First-principles data

CO2 (P42/mnm), at 8 GPa; PET-MAD-S 1.6+D3(BJ) (machine-learned potential); mean atomic volume 10.3 Å^3/atom [experimental value: CO2 (Pa-3) at ambient pressure: volume 14.82 Å³/atom (150 K, diffraction)]
Ni₁₄PtFe (Amm2), under biaxial strain of -2.25% in the (100) plane; PBEsol; maximum first-shell bond length around iron 2.514 Å; out-of-plane strain normal to (100) 1.486 %
UCs₂Br₆ (Fm-3m); HSE06; maximum atom-resolved spin moment 1.960 μB
C₆H₉N₃S₂ (P2₁), under biaxial strain of +2.4% in the (001) plane; HSE06+D3(BJ); effective mass of electrons 2.63 m₀
B20 CrGe (P2₁3), under an applied pressure of 3 GPa; PBEsol+DMFT; largest long-lived d-shell local moment in the paramagnetic state 0.840 μB; largest instantaneous d-shell moment m_inst 2.159 μB; quasiparticle mass enhancement 1.881
GaHf₆As₂ (P3); r2SCAN; electronic DOS in a window of about ±0.4 eV centered on the Fermi energy 0.353 states/eV per atom
Mg5BeSSe5 (R3); vdW-DF3-opt2; effective mass of electrons 0.20 m₀
Ge5Se5S (Cm); SOGGA; electronic DOS in a window of about ±0.4 eV centered on the Fermi energy 0.384 states/eV per atom
Al₄PtNiCo₁₀ (Imm2), -1.5% uniaxial deformation along [100]; SevenNet-0 (machine-learned potential); mean atomic volume 11.6 Å^3/atom
VLi₂F₆ (P-31m); PBEsol+SOC; electronic DOS in a window of about ±0.2 eV centered on the Fermi energy 0.784 states/eV per atom; maximum atom-resolved spin moment 0.961 μB; largest single-atom μ_orb (magnitude) 0.097 μB
C8H12S4 (P-1); mBEEF (remark: doubtful); effective mass of electrons 2.68 m₀
UMo4C4 (I4/m); PBEsol; mean atomic volume 11.9 Å^3/atom